First-principles data

ordered Mg0.25Zn0.75O in P3m1 was studied in DFT (PBEsol) (remark: without LO-TO splitting), where its highest-frequency Γ mode without LO–TO splitting equals 586 cm⁻¹.
Within optB88-vdW, WRuIrCo in Pmmm (+1.5% strain along the [100] axis, no transverse cell relaxation) (remark: without LO-TO splitting) is found to have a highest-frequency Γ mode without LO–TO splitting of 219 cm⁻¹.
A two-dimensional crystal of indium monosulfide was studied in PET-OMAD-S+D3(BJ) (machine-learned potential) (remark: without LO-TO splitting), where its highest-frequency Γ mode without LO–TO splitting equals 297 cm⁻¹.
Within PET-OMat-S (machine-learned potential), HfNb3CN3 in Amm2 (remark: without LO-TO splitting) is found to have a highest-frequency Γ mode without LO–TO splitting of 701 cm⁻¹.
Within MACE-MPA-0 (machine-learned potential), TiWO5 in Pmn21 (remark: without LO-TO splitting) is found to have a highest-frequency Γ mode without LO–TO splitting of 880 cm⁻¹.
ordered GaP0.6As0.4 in R3m (same cell size and shape as Al5P3As2) was studied in DFT (PBE) (remark: without LO-TO splitting), where its highest-frequency Γ mode without LO–TO splitting equals 364 cm⁻¹.
Within SevenNet-l3i5+D3(BJ) (machine-learned potential), HfSnSSe3 in P3m1 (remark: without LO-TO splitting) is found to have a highest-frequency Γ mode without LO–TO splitting of 306 cm⁻¹.
ZrWO5 in I4mm was studied in PET-OMat-S (machine-learned potential) (remark: without LO-TO splitting), where its highest-frequency Γ mode without LO–TO splitting equals 977 cm⁻¹.
AgCuBr2 in P-4m2 was studied in PET-MAD-S 1.6+D3(BJ) (machine-learned potential) (remark: without LO-TO splitting), where its highest-frequency Γ mode without LO–TO splitting equals 155 cm⁻¹.
HfPtS2Se2 in Pm (strained +6.75% in shear between [010] and [100]) was studied in PBE+D3(BJ) (remark: without LO-TO splitting), where its highest-frequency Γ mode without LO–TO splitting equals 330 cm⁻¹.
sodium yttrium fluoride in R-3m was studied in DFT (PBEsol) (remark: without LO-TO splitting), where its highest-frequency Γ mode without LO–TO splitting equals 454 cm⁻¹.
Within MACE-MPA-0 (machine-learned potential), YFe2CoH6 in Amm2 (remark: doubtful: it relaxed to a cell whose proportions differ from the given one's by over 8%; without LO-TO splitting) is found to have a highest-frequency Γ mode without LO–TO splitting of 1601 cm⁻¹.
ordered In0.75Ga0.25Sb in P-43m was studied in DFT (PBE) (remark: doubtful; without LO-TO splitting), where its highest-frequency Γ mode without LO–TO splitting equals 179 cm⁻¹.
lonsdaleite germanium (uniaxial strain ∥ [11-20]: +1%) was studied in rev-vdW-DF2 (remark: without LO-TO splitting), where its highest-frequency Γ mode without LO–TO splitting equals 268 cm⁻¹. Experiment gives unstrained Ge (4-layer polytype, P63/mmc) a highest zone-centre phonon of 299 cm⁻¹ (powder, Raman).
Within PET-OMat-S+D3(BJ) (machine-learned potential), ordered In0.75Ga0.25Se0.5S0.5 in R3m (remark: without LO-TO splitting) is found to have a highest-frequency Γ mode without LO–TO splitting of 284 cm⁻¹.
A sheet of BN (+0.75% biaxial strain in its plane) was studied in non-SCC DFTB+LJ (tight binding) (remark: without LO-TO splitting), where its highest-frequency Γ mode without LO–TO splitting equals 1360 cm⁻¹.
NbSiC2 in P3m1 was studied in DFT (PBE) (remark: without LO-TO splitting), where its highest-frequency Γ mode without LO–TO splitting equals 827 cm⁻¹.
Within DFT (PBE), ordered Cs0.5Rb0.5Cl0.5I0.5 in R3m (same cell size and shape as CsKClI) (remark: without LO-TO splitting) is found to have a highest-frequency Γ mode without LO–TO splitting of 112 cm⁻¹.
Within SevenNet-0 (machine-learned potential), Hg2AsF in P3m1 (remark: without LO-TO splitting) is found to have a highest-frequency Γ mode without LO–TO splitting of 253 cm⁻¹.
MgCd2Zn3O6 in C222 was studied in DFT (PBE) (remark: without LO-TO splitting), where its highest-frequency Γ mode without LO–TO splitting equals 520 cm⁻¹.
Within DFT (PBE), calcium selenogallate in I-4 (remark: without LO-TO splitting) is found to have a highest-frequency Γ mode without LO–TO splitting of 257 cm⁻¹.
TiGeO4 in P-421m was studied in DFT (PBE) (remark: without LO-TO splitting), where its highest-frequency Γ mode without LO–TO splitting equals 773 cm⁻¹.
ZrIr2 in Fd-3m was studied in DFT (PBEsol) (remark: without LO-TO splitting), where its highest-frequency Γ mode without LO–TO splitting equals 261 cm⁻¹.
cubic perovskite BaMoO3 in Pm-3m (at 4 GPa) was studied in PET-MAD-S 1.6 (machine-learned potential) (remark: without LO-TO splitting), where its highest-frequency Γ mode without LO–TO splitting equals 551 cm⁻¹.
In6AsPO8 in P23 was studied in SevenNet-0 (machine-learned potential) (remark: without LO-TO splitting), where its highest-frequency Γ mode without LO–TO splitting equals 836 cm⁻¹.
CuAlSSe in R3m was studied in DFT-LDA (remark: without LO-TO splitting), where its highest-frequency Γ mode without LO–TO splitting equals 530 cm⁻¹.
silicon diselenide in P3121 (under biaxial strain of +0.5% in the (0001) plane) was studied in DFT (PBEsol) (remark: without LO-TO splitting), where its highest-frequency Γ mode without LO–TO splitting equals 429 cm⁻¹. Experiment gives unstrained SiSe2 (bulk chain structure of edge-sharing tetrahedra, Ibam) a highest zone-centre phonon of 515 cm⁻¹ (Raman).
Within MACE-MPA-0 (machine-learned potential), TiCoAgAl in P4mm (remark: without LO-TO splitting) is found to have a highest-frequency Γ mode without LO–TO splitting of 291 cm⁻¹.
Within rigid-ion Morse (force field), CoZnO2 in P-6m2 (remark: doubtful: it relaxed to a cell whose proportions differ from the given one's by over 8%; without LO-TO splitting) is found to have a highest-frequency Γ mode without LO–TO splitting of 626 cm⁻¹.
Within PET-OMat-S (machine-learned potential), a two-dimensional crystal of antimony trisulfide (remark: without LO-TO splitting) is found to have a highest-frequency Γ mode without LO–TO splitting of 279 cm⁻¹.
Within DFT (PBEsol), Cd3Se2Te in Cmc21 (remark: without LO-TO splitting) is found to have a highest-frequency Γ mode without LO–TO splitting of 187 cm⁻¹.
lanthanum tantalate in P-4m2 (same cell size and shape as YTaO4) was studied in SevenNet-l3i5 (machine-learned potential) (remark: doubtful; without LO-TO splitting), where its highest-frequency Γ mode without LO–TO splitting equals 717 cm⁻¹. In experiments on unstrained LaTaO4 (P21/c), the highest zone-centre phonon is 832 cm⁻¹ (polycrystal, 97.5% dense, infrared reflectivity fit).